Benchmark for BaHgSe2 (Pmc21)

Band gap: experiment: 1.56 eV (optical diffuse reflectance spectroscopy) | calculated: HSE06 1.59 eV; r²SCAN+rVV10, corrected for spin-orbit coupling 1.08 eV; SCAN 1.13 eV; LDA 0.81 eV; B3LYP, on the r²SCAN+rVV10 structure 1.88 eV; HSE06, on the r²SCAN+rVV10 structure 1.56 eV; r²SCAN with spin-orbit coupling, on the r²SCAN+rVV10 structure 1.10 eV; PBE 0.92 eV; r²SCANh 1.67 eV; r2SCAN 1.19 eV; vdW-DF-cx 0.83 eV; mTASK, on the r²SCAN+rVV10 structure 1.58 eV; DD-RSH-CAM with spin-orbit coupling, on the r²SCAN+rVV10 structure 1.82 eV; revPBE+D3 0.95 eV
Volume: experiment: 30.76 Å³/atom (153 K, diffraction) | calculated: PBE+D3 30.77 Å³/atom; HSE06 31.79 Å³/atom; r²SCAN+D3 31.11 Å³/atom; r²SCANh 31.73 Å³/atom; r2SCAN 31.8 Å³/atom; vdW-DF3-opt2 30.92 Å³/atom; r²SCAN+rVV10 31.01 Å³/atom; LDA 29.11 Å³/atom; HSE06+D3 29.81 Å³/atom; BLYP 34.93 Å³/atom; HSEsol 30.46 Å³/atom; PBE 32.38 Å³/atom; PBEsol 30.25 Å³/atom; PBE0 31.83 Å³/atom